PBE predicts that rutile MgF2 (#136) (-1.5% biaxial strain in the (001) plane) has an atomic volume of 11.0 Å^3/atom. In the lab, unstrained MgF2 (P42/mnm) shows a volume of 10.73 Å³/atom (diffraction). MACE-MPA-0 (machine-learned potential) predicts that tetragonal Mn2Sb (remark: not the ground state) has an atomic volume of 16.7 Å^3/atom. In experiments on it, the volume is 18.17 Å³/atom (diffraction).